Simulation summary

| Crystal | Space group | System | Functional | Formation enthalpy [eV per atom] | expt. |
|---|---|---|---|---|---|
| Co3NiBeO8 | R3m, rhombohedral | - | r²SCAN+U | -1.26 | - |
| PtCoH2 | R-3m, rhombohedral | - | r²SCAN | 0.03 | - |
| CrNa4Se2Br3 | R-3m, rhombohedral | - | r²SCAN | -1.49 | - |
| Pt4Zr | P4/m, tetragonal | - | GGA-PBE | -0.83 | - |
| BaRh2Ge2 | I4/mmm | - | GGA-PBE | -0.75 | - |
| V2Ag6F9 | P-1, triclinic | - | r²SCAN+U | -1.92 | - |
| SnAuF8 | C2/c, monoclinic | - | r²SCAN | -1.77 | - |
| Bi2NiTi4 | I4/mcm, tetragonal | - | GGA-PBE | -0.30 | - |
| MoLiRbO4 | Cc, monoclinic | - | r²SCAN | -2.31 | - |
| kesterite ZnCu2GeS4 | - | - | GGA-PBE | -0.46 | - |
| NiCuLa2O6 | C2/m, monoclinic | - | r²SCAN+U | -2.39 | - |
| Cr2BiLiO6 | Imm2, orthorhombic | - | r²SCAN | -1.89 | - |
| GaNi2Ge | P21, monoclinic | - | r²SCAN | -0.27 | - |
| MgSb2O6 | P-31m, trigonal | - | r²SCAN | -1.88 | MgSb2O6 (bystromite (tetragonal), P42/mnm): formation enthalpy -1743 kJ/mol (powder, 298.15 K, high-temperature oxide melt solution calorimetry) |
| Ni3O4 | Cmmm, orthorhombic | - | r²SCAN+U+rVV10 | -1.04 | - |
| LiNbO3-type OsLiO3 | R3c, rhombohedral | - | r²SCAN+rVV10 | -1.55 | - |
| RbScHfO4 | P21/m | - | HSE06 | -3.21 | - |
| Ba2HgAs2 | Cmc21 | - | r²SCAN | -1.08 | - |
| V2BeB6 | P6/mmm | - | GGA-PBE | -0.41 | - |
| Ni2La5Te2 | Cmcm, orthorhombic | - | GGA-PBE | -0.81 | - |
| Co2YBaO5 | P4/mmm, tetragonal | - | GGA-PBE | -2.02 | formation enthalpy -2044 kJ/mol, or -2.354 eV per atom (with 5.018 oxygen atoms per formula unit, at 298 K, by solution calorimetry) |
| NbS2Br2 | P-1, triclinic | - | r²SCAN+rVV10 | -1.01 | - |
| MnCsBr3 | P63/mmc, hexagonal | - | r²SCAN+U+rVV10 | -1.64 | - |
| LuCoPb | P-62m | no spin | r²SCAN | -0.14 | - |